DFT results

In experiments on Bi1 Nb1 O4 (Pnna), the volume is 13.83 Å³/atom (diffraction). hybrid DFT (HSE06) predicts that Bi1 Nb1 O4 (space group Pnna, No. 52) has a volume of 14.0 Å³/atom.
DFT (r2SCAN) gives In1 O3 Sc1 (space group R3c, No. 161) a volume of 12.2 Å³/atom.